formula & space group & case & functional & remark & result & observed \\
\hline
MgLa2Ir3Ge4 & C222 & Ga substituting for Ge (site 1 of 3), 1 in 12 & GAM & - & density of states N(E) averaged over approximately E$_F$ ± 0.4 eV 0.678 states/eV per atom & - \\
strontium magnesium palladium antimonide (Sr$_2$MgPd$_4$Sb$_3$) & P-4m2 & $\mathrm{Bi_{Sb}}$ defect (5-fold site), 16.7% Bi & HSE06 & - & density of states N(E) averaged over approximately E$_F$ ± 0.4 eV 0.325 states/eV per atom & - \\
FrGaSSe(100) surface & P-1 & 5.5 Å film & HLE16 & - & VBM depth below vacuum 5.85 eV & - \\
CrB4 & Pnnm & (001) surface, 7.1 Å film & r2SCAN & - & E$_{surf}$ 3.24 J m⁻² & - \\
intermetallic HfAuAg(110) surface & P4/mmm & 5.0 Å film & SOGGA & doubtful: it includes the strain energy of another functional's geometry & E$_{surf}$ 1.45 J m⁻² & - \\
Pt$_3$S$_2$Se$_2$Te$_2$(110) surface & C2/m & 11.0 Å film & r2SCAN & doubtful: it includes the strain energy of another functional's geometry & E$_{surf}$ 0.81 J m⁻² & - \\
In$_6$PAs$_5$ & R3 & $\mathrm{v_{As}}^{0}$ defect (site 3 of 3), 48-atom cell, from the pure elements & PBEsol & doubtful & E$_f$ 2.49 eV & - \\
zirconium niobium oxide (ZrNbO$_4$) & C2/m & (001) face, 6.4 Å film & PBEsol & doubtful: a missing or small moment may come from starting with too little spin, or none & workfunction 2.25 eV & - \\
InSbGeTe4 & R3m & - & rev-vdW-DF2 & - & ΔH$_f$ -0.16 eV per atom & - \\
scandium germanide (ScGe$_3$) & Cmcm & $\mathrm{N_{i}}^{0}$ defect, 32-atom cell, Sc-rich & PBEsol & - & E$_f$ 0.46 eV & - \\
indium aluminum antimonide (In$_3$AlSb$_4$) & P-1 & $\mathrm{v_{Sb}}^{0}$ defect (next to 2 Al and 4 In), 32-atom cell, from the pure elements & r2SCAN+SOC & doubtful: it includes the strain energy of another functional's geometry & E$_f$ 0.44 eV & - \\
In2Ga3Sb5 & I-4m2 & (100) surface, 8.9 Å film & PBEsol & - & theoretical smallest valence-to-conduction band gap at the same k-point 0.443 eV & bulk Ga0.6In0.4Sb (alloy, F-43m): band gap = 0.4 eV (polycrystal, 300 K, electrical and optical) \\
gallium aluminum phosphide (GaAl$_2$P$_3$) & P31m & - & r2SCAN+D3(BJ)-ATM & - & ΔH$_f$ -0.65 eV per atom & - \\
indium aluminum nitride (InAl$_7$N$_8$) & Pm & $\mathrm{Si_{N}}$ defect (site 5 of 8), 1 in 16 & r2SCAN & - & energy of substitution 8.84 eV & - \\
Cu2Sb2S5 & - & Sn substituting for Sb in a sheet, 1 in 8 & r2SCAN & doubtful: the cells may differ in a second way, such as a distortion that only some of them made, so their differences needn't come from the stated change & density of states N(E) averaged over approximately E$_F$ ± 0.4 eV 0.496 states/eV per atom & - \\
intermetallic Mg$_6$Ir$_2$Ag(11-20) surface & P-3m1 & 9.1 Å film & PBEsol & - & theoretical energy band gap 0.00 eV & - \\
L10 NiPt & P4/mmm & - & r2SCAN+SOC & - & density of states N(E) averaged over approximately E$_F$ ± 0.4 eV 1.085 states/eV per atom; maximum atom-resolved spin moment 0.889 μB; largest single-atom μ$_{orb}$ (magnitude) 0.070 μB & Ni0.5Pt0.5 (alloy, Fm-3m): ordered moment = 0.28 μB (for Ni, magnetic diffuse neutron scattering) \\
tantalum titanium carbide (Ta$_3$Ti$_2$C$_5$) & R-3m & - & HSE06 & - & density of states N(E) averaged over approximately E$_F$ ± 0.4 eV 0.235 states/eV per atom & - \\
ruthenium cobalt gallium silicide (RuCoGaSi) & F-43m & - & BLYP & - & density of states N(E) averaged over approximately E$_F$ ± 0.4 eV 0.452 states/eV per atom & - \\
mercury bismuth arsenide (HgBiAs) & R3m & (11-20) face, 10.0 Å film & optB86b-vdW & - & VBM depth below vacuum 4.34 eV & - \\
intermetallic K$_3$NaZn$_2$Sn$_2$ & Pm & $\mathrm{Sr_{K}}$ defect (site 3 of 3), 1 in 12 & EV93 & - & theoretical widest DOS gap near the Fermi level E$_F$ 0.261 eV; theoretical energy gap between occupied and unoccupied states 0.000 eV & - \\
intermetallic Ag$_3$Sn & Cmcm & - & HSE06 & - & ΔH$_f$ 0.02 eV per atom & Ag3Sn (ε, Pmmn): formation enthalpy = -16.7 kJ/mol (298 K, nominal composition Ag0.744Sn0.256, tin solution calorimetry) \\
intermetallic SrIn$_5$(100) surface & Cmmm & 9.4 Å film & HSE06 & - & theoretical energy band gap 0.00 eV & - \\
Sr$_6$N$_2$BiSb & Fm-3m & $\mathrm{v_{Sr}}^{0}$ defect, 30-atom cell, from the pure elements & PBEsol & doubtful & E$_f$ 3.43 eV & - \\